First-principles data

In experiments on unstrained MoO6Sr2Zn (I4/m), the volume is 12.46 Å³/atom (diffraction). According to CHGNet 0.3.0+D3(BJ) (machine-learned potential), MoO6Sr2Zn (Fm-3m) (-2% uniaxial deformation along [001]) has a mean atomic volume of 12.7 Å³/atom.
According to GGA-PBE, CoZn5O6 (P3m1) (+2% biaxial strain in the (0001) plane, other dimensions held) (remark: doubtful) has a N(E) within ~0.4 eV of E_F of 0.103 states/eV per atom and a spin polarisation of the electronic states near the Fermi level of -81.06 %.
At the GFN1-xTB (tight binding) level, Ge2SiSn (Pmm2) ((010) biaxial strain, ε = -1%) shows a strain energy of 1.634 meV atom⁻¹ and an average in-plane stress (tensile positive) of -0.980 GPa.
At the optB88-vdW level, LaMg2Ni9 (R-3m) (remark: doubtful) shows a spin polarisation of the electronic states near the Fermi level of -16.23 %.